BNbO4 (space group #216), (001) in-plane biaxial strain of -1% / r²SCAN+D3(BJ) / atomic volume: 18 Å³ per atom; vs experiment: unstrained BNbO4 (I41/amd): volume 8.81 Å³/atom (diffraction)
HfTi2Se6 (space group #162) / rVV10 / formation energy per atom: -1.1 eV atom⁻¹
3R-CuInO2 / PET-MAD-S 1.6 (machine-learned potential) / lowest optical-branch frequency at the BZ center (negative for an imaginary mode): 123.5 cm^-1
Zr2PtAu (space group P4/mmm) / r2SCAN / atomic volume: 19 Å³ per atom
In2BAlSb4 (space group Pm) / PBEsol / lowest optical-branch frequency at the BZ center (negative for an imaginary mode): 17.90 cm^-1
In3AlN3Sb (space group #8) / r2SCAN / mean bond length between the Sb site and its 4 nearest neighbours: 2.639 Å
Ca2Zn3Se3TeS (space group #8) / PBEsol / effective mass of electrons: 0.17 m0
AlSe (space group #194) / rev-vdW-DF2 / average DOS within approximately ±0.2 eV of the Fermi level: 0.437 states/eV per atom / ⟨vF⟩: 5.366 10⁵ m/s / energy per atom referenced to the R3m structure: 382.7 meV/atom
ZrTa2Ga4 (space group #139) / PBEsol / formation energy per atom: -0.4 eV atom⁻¹
CoPSe (space group #198) / PBEsol / ne − no: 0.000
TaH (space group #66) / WC / calculated energy gap: 0.0 eV
Re3Ru5 (space group #187) / r²SCAN-L / average DOS within approximately ±0.2 eV of the Fermi level: 0.743 states/eV per atom
Rh6ZnGaSn4 (space group #191) / optB86b-vdW / average DOS within approximately ±0.4 eV of the Fermi level: 0.648 states/eV per atom
ordered AlP0.4As0.6 (space group #44), lattice fixed to that of Ga5P2As3 / HSE06 / calculated energy gap: 2.1 eV
HgZnSSe (space group #25) / LDA / atomic volume: 23 Å³ per atom
AgAlO2 (space group P63/mmc) / PET-OMAD-S (machine-learned potential) / atomic volume: 11 Å³ per atom; vs experiment: volume 11.09 Å³/atom (diffraction)